Calculated properties

Q: What does DFT (PBEsol) give for B2 ScAg [Pm-3m]?
A: The cell parameter a is 3.381 Å, the density is 6.568 g/cm^3 and the nearest-neighbor distance averaged over all atoms is 2.928 Å.
Measurements on it find a = 3.412 Å (experimental lattice constant quoted from earlier work).